## ZrVN₂ (#166), (10-10) facet, film thickness 4.5 Å
PBEsol results
vacuum work function: 3.87 eV

## Tl₂WCl₆ (#225), (111) facet, film thickness 5.8 Å
r2SCAN+SOC results
near-Fermi-level density of states (DOS, window half-width ≈ 0.2 eV): 1.103 states/eV per atom

## FeCoPd (#107), neutral vacant palladium site (Va_{Pd}), 27-atom supercell
PBE results
near-Fermi-level density of states (DOS, window half-width ≈ 0.4 eV): 0.956 states/eV per atom
spin polarization near the Fermi level: -65.24 %
net spin magnetic moment per cell: 44.6 μB
largest single-site spin moment (m_max): 2.930 μB

## Bi₂Sb₂SeTe₅ (#12), two-dimensional crystal, number of layers: 1
r2SCAN+D3(BJ) results
average distance from each atom to its closest neighbor: 3.021 Å
geometric thickness (center to center of the outermost atoms): 7.494 Å
lattice parameter a: 4.276 Å
unit-cell parameter b: 7.410 Å

## GaAlBi₂ (#156), substitutional silicon on the gallium site (Si_{Ga}), 25% Si doping, +2% biaxial strain in the (0001) plane
r²SCAN results
near-Fermi-level density of states (DOS, window half-width ≈ 0.4 eV): 0.186 states/eV per atom

## KSb2 (C2/m), (010) surface, 6.3 Å film
r²SCAN results
ionization potential (IP): 2.40 eV

## MnBi2Te4, neutral Bi-on-Te antisite (next to 3 Mn) in a sheet, under +0.8% of biaxial strain in its plane, 28-atom cell
WC results
remark: doubtful
vacuum work function: 4.32 eV

## In₂AlGaP₄ (#8)
r²SCAN results
ΔEf: -0.49 eV/atom

## In₂GaAlO₆ (#146), substitutional cadmium on the aluminum site (Cd_{Al}), 1 of 4 replaced
PET-OMat-S (machine-learned potential) results
energy of substitution: 5.85 eV

## PtNiSi (I-4m2), (100) surface, 5.8 Å film
PBEsol results
surface formation energy: 1.70 J/m²

## InGaSe₂ (#160), two-dimensional crystal, 2-layer
PBE0@PBE results
calculated electronic band gap: 2.38 eV

## GaAl₃O₆ (#8), neutral vacant oxygen site (Va_{O}) (site 1 of 6), vs. pure elements, 30 atoms/cell
PBE results
defect formation energy: 6.41 eV

## NbAs₂ (#12)
PBEsol results
volume per atom: 17.7 Å³ per atom
measured: volume = 18.01 Å³/atom (295 K, diffraction)

## rock-salt ZrN, (001) facet, film thickness 15.9 Å
PBE+rVV10L results
near-Fermi-level density of states (DOS, window half-width ≈ 0.2 eV): 0.344 states/eV per atom

## MoRu₃Cu₂ (#187)
PBEsol results
near-Fermi-level density of states (DOS, window half-width ≈ 0.4 eV): 1.084 states/eV per atom

## Ag₁₂Sn₃Sb (#25)
r2SCAN+rVV10 results
remark: doubtful: it includes the strain energy of another functional's geometry
ΔEf: 0.01 eV/atom